Computed values

r2SCAN predicts that vanadium monoboride (VB) (Pnma, orthorhombic) has a softest optical mode frequency at q = 0 (negative if unstable) of 272.5 cm^-1. LAK predicts that Sc2GaAlN4 (P4/mmm, tetragonal) (biaxially strained by +2.4% in the (001) plane, cell otherwise fixed) has a calculated energy band gap of 1.00 eV. EAM (force field) gives γ′-trinickel aluminide (Pm-3m, cubic) (+1.2% biaxial strain parallel to (110)) a softest optical mode frequency at q = 0 (negative if unstable) of 209.9 cm^-1. HSE06 predicts that Sc2InGaO6 (P-3m1, trigonal) (-3% uniaxial strain parallel to [0001]) has a calculated min. direct gap of 3.738 eV, an E(ε) − E(0) of 8.791 meV atom⁻¹ and an applied uniaxial stress (σ > 0 for tension) of -7.434 GPa. HSE06 gives Ga4Al2AsP5 (Cm, monoclinic) a calculated energy band gap of 2.24 eV. r2SCAN gives NbRh2Sn (I4/mmm, tetragonal) a volume per atom of 16.1 Å³/atom. BLYP gives CsNaCdS2 (I-4m2) an enthalpy of formation of -1.18 eV/atom. PET-OMat-S+D3(BJ) (machine-learned potential) gives HfSnSSe3 (P3m1, trigonal) an enthalpy of formation of -0.89 eV/atom. PET-MAD-S 1.6 (machine-learned potential) predicts that Pb3HgSe2Te2 (R3m, rhombohedral) (remark: without LO-TO splitting) has a maximum zone-center phonon frequency (no LO-TO splitting) of 137 cm^-1. rSCAN predicts that Mg2TiGa (P4/mmm, tetragonal) has an enthalpy of formation of -0.17 eV/atom. LDA predicts that V3W (Fm-3m, cubic) (remark: without LO-TO splitting) has a maximum zone-center phonon frequency (no LO-TO splitting) of 291 cm^-1. rVV10 gives pentafluorophosphorane (PF5) (P63/mmc, hexagonal) (remark: without LO-TO splitting) a maximum zone-center phonon frequency (no LO-TO splitting) of 932 cm^-1. PET-MAD-S 1.6 (machine-learned potential) predicts that Li2O (Fm-3m) (+0.5% uniaxial strain along [001]) has an E(ε) − E(0) of 0.160 meV atom⁻¹ and an applied uniaxial stress (σ > 0 for tension) of 1.223 GPa. HSE06+BSE gives strontium dioxide (SrO2) (Cmcm, orthorhombic) (-3% uniaxial strain parallel to [100]) an E_b (lowest direct exciton) of 2.543 eV. GAM gives HgBr3 (C2, monoclinic) a volume per atom of 38.8 Å³/atom. PET-OMat-S (machine-learned potential) gives Ru2PdPtO8 (Immm, orthorhombic) (remark: without LO-TO splitting) a maximum zone-center phonon frequency (no LO-TO splitting) of 689 cm^-1. PBEsol predicts that KSrCO3F (P-6m2, hexagonal) (biaxially strained by -3% in the (0001) plane, cell otherwise fixed) has an E(ε) − E(0) of 14.10 meV atom⁻¹ and a mean in-plane stress σ_∥ (positive = tensile) of -4.723 GPa. PBEsol predicts that Ga2Al (P4/mmm, tetragonal) (remark: doubtful) has a DOS near E_F (about ±0.2 eV) of 0.412 states/eV per atom. HSE06 predicts that LaLuV2O8 (I-4m2) has a volume per atom of 14.0 Å³/atom. PBEsol predicts that V3Al (P4/mmm, tetragonal) (-2.4% biaxial strain parallel to (100)) (remark: without LO-TO splitting) has a maximum zone-center phonon frequency (no LO-TO splitting) of 350 cm^-1. r2SCAN gives MgZn3Se3Te (P3m1, trigonal) (biaxially strained by +1% in the (11-20) plane, cell otherwise fixed) a calculated energy band gap of 1.02 eV. In the lab, unstrained Fe (Im-3m) shows a volume of 11.78 Å³/atom (diffraction). MACE-MPA-0 (machine-learned potential) predicts that A15 elemental iron (+2.4% biaxial strain parallel to (001)) has a volume per atom of 12.1 Å³/atom. r2SCAN predicts that Ir2Ru (Immm, orthorhombic) has a volume per atom of 14.0 Å³/atom. PBEsol predicts that Cs2VI3F (Immm) (+1% uniaxial strain along [010]) has a softest optical mode frequency at q = 0 (negative if unstable) of 25.37 cm^-1. r2SCAN predicts that Ca3ZnAg2 (P4/mmm, tetragonal) has a volume per atom of 24.9 Å³/atom. PET-OMAD-S (machine-learned potential) predicts that CaHgBr2 (R-3m) has a C11 of 20.31 GPa, a C12 of 4.43 GPa, a C13 of 1.10 GPa, a C33 of 9.94 GPa and a C44 of -0.09 GPa. r2SCAN gives Ti3MoAl2 (P-3m1) a DOS near E_F (about ±0.2 eV) of 0.395 states/eV per atom. PBEsol predicts that ordered TaW0.5Mo0.5 (Fm-3m, cubic) has a DOS near E_F (about ±0.2 eV) of 0.664 states/eV per atom and an average Fermi velocity of 7.175 10⁵ m/s. LDA predicts that Ga2AlP2Sb (I-4m2, tetragonal) (remark: doubtful: it includes the strain energy of another functional's geometry) has an enthalpy of formation of -0.32 eV/atom. mBEEF gives ordered Cs0.5Rb0.5H (R3m, rhombohedral) a calculated min. direct gap of 3.344 eV. r2SCAN predicts that MgZn3S2Te2 (R3m) has a mass per unit volume of 4.490 g/cc, a mean nearest-neighbour distance of 2.458 angstrom, a unit-cell parameter a of 4.110 angstrom, a c-axis lattice parameter of 40.95 angstrom and an avg. NN distance at the Zn site (4 neighbors) of 2.484 angstrom. HISS+SOC predicts that ordered Cs0.4Li0.6At (C2/m, monoclinic) (+1.2% biaxial strain parallel to (100)) has a calculated min. direct gap of 3.102 eV.